Calculated properties

Ca3Ga2Ge2 in C2/m, #12; r2SCAN; wavelength of the reflectance dip: 530 nm; R at the reflectance dip: 41 %
full-Heusler Ru2TiGe; r2SCAN; energy above the hull (EAH): 0.0 meV atom⁻¹; crystal binding energy relative to isolated atoms: 6.05 eV per atom; density: 9.73 g/cc
CoTaWO6 in P4_2nm, #102; HSE06; magnitude of the largest Co magnetic moment within atomic spheres: 2.60 μ_B; magnitude of the largest W magnetic moment within atomic spheres: 0.42 μ_B
Zr2AtBr5 in Amm2; HSE06; theoretical E_g (direct): 1.03 eV; theoretical energy gap including spin-orbit interaction: 0.79 eV; theoretical minimum vertical band gap in the presence of SOC: 1.00 eV
Pt5Cu2Sn in Pbam; r2SCAN; volume-normalised absorption cross-section of a small spherical particle in water over 400–700 nm: 17 μm²/μm³; volume-normalised absorption cross-section of a small spherical particle in water over 700–1350 nm: 3.3 μm²/μm³
Y7FeCl12 in R-3, #148; r2SCAN+rVV10 shifted to the HSE06 gap; refractive index n (λ → ∞): 2.72; electronic dielectric constant: 7.42; index of refraction n for 589 nm light: 2.54; long-wavelength refractive-index anisotropy: 0.456; Δn(589 nm): 0.273; direct absorption onset at α = 1 μm⁻¹: 0.57 eV
VCrNi6 in Pmm2; r2SCAN; V 3d partial density of states at the Fermi level per eV per V atom: 0.78; Cr 3d partial density of states at the Fermi level per eV per Cr atom: 1.32; Ni 3d partial density of states at the Fermi level per eV per Ni atom: 0.71
Ca2Cu2Ge3 in Cmcm, #63; r2SCAN; interband ε_2 at 0.5 eV: 22; interband ε_2 at 0.75 eV: 19; interband ε_2 at 1 eV: 16; interband ε_2 at 1.25 eV: 12; interband ε_2 at 1.5 eV: 9.4; interband ε_2 at 2 eV: 12
monoclinic L-histidine (C6H9N3O2); r2SCAN+rVV10; V/N: 8.4 Å³ per atom [experiment: volume = 8.97 Å³/atom (diffraction)]
TaW4Mo5 in P4/mmm, #123; r2SCAN; bulk modulus: 285 GPa
BiTiSe2 in P2/c, #13; r2SCAN; density of states at the Fermi level with spin-orbit coupling: 0.56 per eV per atom
TlMo(AsO4)2 in P-1; r2SCAN+U shifted to the HSE06 gap; refractive index n (λ → ∞): 2.07; electronic dielectric constant: 4.27; index of refraction n for 589 nm light: 2.14; long-wavelength refractive-index anisotropy: 0.068; Δn(589 nm): 0.222; direct absorption onset at α = 1 μm⁻¹: 1.72 eV
CaPd2As2 in P4/mmm, #123; r2SCAN; unscreened free-electron (Drude) plasma energy: 4.77 eV; lowest principal unscreened plasma frequency: 4.64 eV; lowest bulk plasmon energy: 14.00 eV; plasmonic figure of merit −ε′/ε″ at 633 nm: 0.09; solar energy absorption of an opaque layer: 45 %; T_vis of a 10 nm film: 39 %
YRh5As2 in Immm, #71; r2SCAN; theoretical bandgap: 0.00 eV
MoAl5 in P321, #150; r2SCAN; elastic tensor component C11: 247 GPa; elastic tensor component C12: 61.0 GPa; elastic tensor component C13: 71.7 GPa; elastic tensor component C33: 297 GPa; elastic tensor component C44: 110 GPa; elastic tensor component C14: -3.9 GPa
Ac2CuMnO6 in C2/m, #12; HSE06; theoretical E_g (direct): 2.34 eV
BaLa2Te3 in Immm, #71; r2SCAN+rVV10; per-atom electron population of the occupied Ba(5p) states: 6.0; mean energy of the filled barium 5p states measured from the Fermi level: -14.46 eV; per-atom electron population of the occupied La(5d) states: 2.2; per-atom electron population of the occupied La(4f) states: 0.2; mean energy of the filled lanthanum 4f states measured from the Fermi level: -2.17 eV; per-atom electron population of the occupied Te(5s) states: 1.7
Sc3Ru2In3 in P-62m, 99Ru Mössbauer spectrum; r2SCAN; Ru isomer shift relative to Ru metal: -0.19 mm/s; eQV_zz(Ru): 0.49 mm/s; EFG V_zz (Ru): 6.35 ×10²¹ V/m²; quadrupole asymmetry parameter for ruthenium: 0.00
Ca3GaN3 in Cmce; HSE06; theoretical E_g (direct): 3.36 eV; theoretical energy gap including spin-orbit interaction: 3.34 eV
Sn2Se3S in R-3m, #166; r2SCAN+rVV10 shifted to the HSE06 gap; theoretical excess of the optical onset over the energy gap: 0.82 eV; direct absorption onset at α = 10 μm⁻¹: 2.87 eV; direct absorption coefficient at 589 nm: 1.7 per μm; theoretical maximum power conversion efficiency of a 0.5 μm thick solar cell from direct absorption: 14.5 %
K2Cr2US6 in C2/m, #12; r2SCAN; effective density of states at the valence band edge at room temperature: 4.5e+20 per cm³; ΔE to next VB (same spin): 0.00 eV; energy separation between the spin-up and spin-down valence-band maxima: 1.34 eV
LaPdZn2Ga in Imm2, #44; r2SCAN; density: 7.60 g/cc
C12H14N10O in P-1; r2SCAN+rVV10; EFG V_zz (O): -14.1 ×10²¹ V/m²; quadrupole asymmetry parameter for oxygen: 0.87; O quadrupolar coupling constant C_Q (absolute value): 8.71 MHz; frequency of the uppermost O NQR line: 2.35 MHz
MgNiF6 in R-3m, #166; r2SCAN+U+rVV10; average net Bader charge per Mg atom: 1.80 e; average net Bader charge per Ni atom: 1.84 e; average net Bader charge per F atom: -0.61 e
BiFeO(AsO4) in P-1, #2; r2SCAN+U shifted to the HSE06 gap; refractive index n (λ → ∞): 2.05; electronic dielectric constant: 4.22; index of refraction n for 589 nm light: 2.12; long-wavelength refractive-index anisotropy: 0.059; Δn(589 nm): 0.064; direct absorption onset at α = 1 μm⁻¹: 3.38 eV
vanadyl molybdate in Cm, #8; r2SCAN+U shifted to the HSE06 gap; refractive index n (λ → ∞): 2.43; electronic dielectric constant: 5.90; index of refraction n for 589 nm light: 2.74; long-wavelength refractive-index anisotropy: 0.297; Δn(589 nm): 0.625; direct absorption onset at α = 1 μm⁻¹: 2.46 eV
ScPSe2S2 in P-1, #2; r2SCAN+rVV10; rate of change of the band gap with pressure: -89.9 meV/GPa; theoretical hydrostatic deformation potential of the gap (dE_g/dlnV): 1.80 eV; theoretical direct band gap deformation potential ∂E_g,dir/∂ln V: 2.06 eV; bulk modulus of elasticity: 20.0 GPa
Sr3Rh4Si4 in I-43m, #217; r2SCAN; elastic tensor component C11: 190 GPa; elastic tensor component C12: 70.5 GPa; elastic tensor component C44: 46.2 GPa
LaAu5Ga2Sn in P4/mmm, #123; r2SCAN; Sn 5p partial density of states at the Fermi level per eV per Sn atom: 0.64
La2CuIrO6 in C2/m; r2SCAN shifted to the HSE06 gap; theoretical excess of the optical onset over the energy gap: 0.01 eV; direct absorption onset at α = 10 μm⁻¹: 2.00 eV; direct absorption coefficient at 589 nm: 21 per μm; theoretical maximum power conversion efficiency of a 0.5 μm thick solar cell from direct absorption: 30.1 %
Li6FeN4 in P4_2/nmc, #137; r2SCAN; electron density-of-states effective mass: 2.5 m_0; 300 K effective density of conduction-band states N_C: 9.8e+19 per cm³; CB1–CB2 separation within the CBM spin channel: 0.21 eV; hole mass: 1.3 m_0; hole DOS effective mass: 1.3 m_0; effective density of states at the valence band edge at room temperature: 3.9e+19 per cm³
CsBaSb in P6_3/mmc, #194; r2SCAN+rVV10; E_form: -1.02 eV per atom